crystal; space group; system; expt.; theory; result
ZrGe2SiO8; C2; +3% biaxial strain in the (001) plane; -; GGA-PBEsol; "a-axis length 7.627 angstrom; lattice constant b 7.568 angstrom; lattice constant c 7.494 angstrom; density 3.014 g/cm^3; average distance from each atom to its closest neighbor 1.712 angstrom; shortest Ge–X distance (X in the first shell) 1.737 angstrom"
rhombohedral ordered RuGe0.25Si0.75; R3, rhombohedral; +0.5% (0001) biaxial strain; -; GGA-PBEsol; "a-axis length 6.692 angstrom; lattice constant c 8.232 angstrom; density 8.756 g/cm^3; average distance from each atom to its closest neighbor 2.401 angstrom; shortest Si–X distance (X in the first shell) 2.395 angstrom; largest Si–ligand distance in the first coordination shell 2.963 angstrom"
monoclinic ordered PbS0.25Se0.75; Pm, monoclinic; under an applied pressure of 6 GPa; -; rev-vdW-DF2; "a-axis length 4.075 angstrom; lattice constant b 4.352 angstrom; lattice constant c 11.29 angstrom; density 9.104 g/cm^3; average distance from each atom to its closest neighbor 2.785 angstrom; average Pb-site bond length (3 nearest neighbors) 2.916 angstrom"
WMo7N8; P-6m2; -1% uniaxial strain along [1-100]; -; GGA-PBEsol; "a-axis length 2.814 angstrom; lattice constant c 22.68 angstrom; density 10.26 g/cm^3; average distance from each atom to its closest neighbor 2.136 angstrom; shortest Mo–X distance (X in the first shell) 2.121 angstrom; largest Mo–ligand distance in the first coordination shell 2.226 angstrom"
sinoite (Si2N2O); -; +3.6% (010) biaxial strain; "Si2N2O (Cmc21): a = 8.843, b = 5.473, c = 4.835 Å (on the paper's own axes); unstrained Si2N2O (sinoite, Cmc21): density = 2.84 g/cm³"; GGA-PBEsol; "a-axis length 9.252 angstrom; lattice constant b 5.419 angstrom; lattice constant c 5.043 angstrom; density 2.632 g/cm^3; average distance from each atom to its closest neighbor 1.693 angstrom; shortest O–X distance (X in the first shell) 1.655 angstrom"
triclinic CaCr3V4O12; P-1, triclinic; -; -; PBE+U; "a-axis length 6.463 angstrom; lattice constant b 6.509 angstrom; lattice constant c 6.520 angstrom"
Nb5Cu4Si4; I4/m; +1% biaxial strain in the (001) plane; unstrained Nb5Cu4Si4 (tetragonal, I4/m): a = 10.191, c = 3.6 Å (X-ray diffraction); GGA-PBE; "a-axis length 10.34 angstrom; lattice constant c 3.580 angstrom; density 7.216 g/cm^3; average distance from each atom to its closest neighbor 2.453 angstrom; shortest Si–X distance (X in the first shell) 2.348 angstrom; largest Si–ligand distance in the first coordination shell 2.820 angstrom"
cubic CoCr2O4; F-43m, cubic; -2.25% (111) biaxial strain; unstrained CoCr2O4 (cubic, Fd-3m): density = 5.14 g/cm³; r²SCAN; "a-axis length 8.268 angstrom; density 5.339 g/cm^3; average distance from each atom to its closest neighbor 1.952 angstrom; shortest Co–X distance (X in the first shell) 1.939 angstrom; largest Co–ligand distance in the first coordination shell 1.958 angstrom; εzz (z normal to the (111) plane) 1.911 %"
rhombohedral AgInGe2O6; R-3, rhombohedral; -; -; GGA-PBEsol; "a-axis length 5.176 angstrom; lattice constant c 17.71 angstrom; density 5.624 g/cm^3; average distance from each atom to its closest neighbor 2.005 angstrom"
monoclinic ScVAs3I3; Pm, monoclinic; +1.2% (001) biaxial strain; -; PBE+D3(BJ); "a-axis length 5.674 angstrom; lattice constant b 3.776 angstrom; lattice constant c 10.83 angstrom; density 5.185 g/cm^3; average distance from each atom to its closest neighbor 2.633 angstrom; shortest V–X distance (X in the first shell) 2.592 angstrom"
trigonal ZrSnSSe3; P3m1, trigonal; -1% (0001) biaxial strain; -; PBE+D3(BJ); "a-axis length 3.722 angstrom; lattice constant c 12.05 angstrom; density 5.503 g/cm^3; average distance from each atom to its closest neighbor 2.652 angstrom; shortest Se–X distance (X in the first shell) 2.697 angstrom; largest Se–ligand distance in the first coordination shell 2.701 angstrom"
BiAlO3; R3m; +2.4% biaxial strain in the (0001) plane; unstrained BiAlO3 (perovskite, R3c): density = 8.201 g/cm³ (from unit-cell volume); r²SCAN; "a-axis length 5.498 angstrom; lattice constant c 6.682 angstrom; density 8.086 g/cm^3; average distance from each atom to its closest neighbor 1.955 angstrom; εzz (z normal to the (0001) plane) -0.517 %"